Task: estimate the DFT-r2SCAN result for Ca3MgO12 (space group C2, No. 5).
Answer: V/N 11.4 Å³ per atom

Q: What does MACE-MPA-0 (machine-learned potential) give for Ca2GeP2 (space group Cmc21, No. 36)?
A: The V/N is 22.8 Å³ per atom.

Task: estimate the DFT-HSE06 result for magnesium monosulfide (space group Cm, No. 8).
Answer: V/N 22.6 Å³ per atom
When MgS (Fm-3m) is measured, the volume is 17.61 Å³/atom (diffraction).

Task: estimate the DFT-r2SCAN result for In3GaAs4 (space group Amm2).
Answer: V/N 28.5 Å³ per atom

Q: What does DFT-HSE06 give for KCuSiC (space group P4mm)?
A: The V/N is 29.2 Å³ per atom.

Task: estimate the DFT (LDA) result for Sc2ZrS (space group C2/m).
Answer: V/N 19.9 Å³ per atom

Q: What does DFT-r2SCAN give for YSc2N (space group R-3m, No. 166)?
A: The V/N is 19.8 Å³ per atom.

Task: estimate the DFT-r2SCAN result for CsKNH5 (space group Cm).
Answer: V/N 18.1 Å³ per atom

Q: What does r2SCAN+rVV10 give for Nb2RhCo (space group P4/mmm, No. 123)?
A: The V/N is 14.6 Å³ per atom.

Q: What does PET-OMat-S (machine-learned potential) give for LaNi4Si2 (space group I4/mcm, No. 140)?
A: The V/N is 14.2 Å³ per atom.

Q: What does DFT-PBEsol give for CsKNa2Se2 (space group P4mm)?
A: The V/N is 30.8 Å³ per atom.

Task: estimate the DFT-PBEsol result for TaCo2Al5 (space group I4/mmm, No. 139).
Answer: V/N 13.5 Å³ per atom

Task: estimate the MACE-MPA-0+D3(BJ) (machine-learned potential) result for dimagnesium silicate (space group Fddd, No. 70).
Answer: V/N 10.5 Å³ per atom
Experimentally, Mg2SiO4 (Pnma) has a volume of 10.37 Å³/atom (295 K, diffraction).

Q: What does rev-vdW-DF2 give for TaMoSe4 (space group C2/m, No. 12)?
A: The V/N is 21.2 Å³ per atom.

Task: estimate the PET-OMat-S (machine-learned potential) result for Nb3CN2 (space group Immm, No. 71).
Answer: V/N 11.3 Å³ per atom

Q: What does SOGGA give for TaPd6Zn (space group P4/mmm, No. 123)?
A: The V/N is 14.4 Å³ per atom.

Q: What does PET-MAD-S 1.6 (machine-learned potential) give for MgCuP (space group P63mc, No. 186)?
A: The V/N is 14.7 Å³ per atom.

Q: What does PET-OMAD-S (machine-learned potential) give for RuIr (space group P-3m1, No. 164)?
A: The V/N is 13.7 Å³ per atom.

Q: What does DFT-PBEsol give for Ru2CuAl3 (space group P4/nmm, No. 129)?
A: The V/N is 13.1 Å³ per atom.

Q: What does DFT-r2SCAN give for Li2AuSn2 (space group I41/amd, No. 141)?
A: The V/N is 20.8 Å³ per atom.

Task: estimate the DFT-PBEsol result for CaScPt2Al (space group I-4m2, No. 119).
Answer: V/N 20.0 Å³ per atom

Q: What does DFT-r2SCAN give for Au2Ga2Sb (space group P63/mmc)?
A: The V/N is 21.0 Å³ per atom.

Task: estimate the DFT-r2SCAN result for BaAgSi (space group P213).
Answer: V/N 27.4 Å³ per atom

Q: What does DFT-r2SCAN give for Ba6Pd2Zn (space group P-31m)?
A: The V/N is 47.6 Å³ per atom.

Q: What does DFT-r2SCAN give for U3WN8 (space group Pm-3m, No. 221)?
A: The V/N is 11.5 Å³ per atom.

Task: estimate the DFT-r2SCAN result for Sc3S2 (space group R-3m, No. 166).
Answer: V/N 19.6 Å³ per atom

Q: What does vdW-DF give for RbAgAu2Se2 (space group C2/m) (remark: doubtful: it relaxed to a cell whose proportions differ from the given one's by over 8%)?
A: The V/N is 31.1 Å³ per atom.

Q: What does SevenNet-0 (machine-learned potential) give for Sn8As6SeS (space group Immm, No. 71)?
A: The V/N is 24.9 Å³ per atom.

Task: estimate the PET-OMat-S (machine-learned potential) result for platinous sulfide (space group P42/m, No. 84).
Answer: V/N 17.5 Å³ per atom
Experimentally, PtS (P42/mmc) has a volume of 18.36 Å³/atom (diffraction).

Q: What does DFT-r2SCAN give for BaPtAuAsSb (space group P4/nmm, No. 129)?
A: The V/N is 23.7 Å³ per atom.

Task: estimate the DFT-PBEsol result for VW2GeSi5 (space group Fmm2, No. 42).
Answer: V/N 13.4 Å³ per atom

Q: What does vdW-DF2 give for InAl2C (space group C2/m, No. 12)?
A: The V/N is 17.3 Å³ per atom.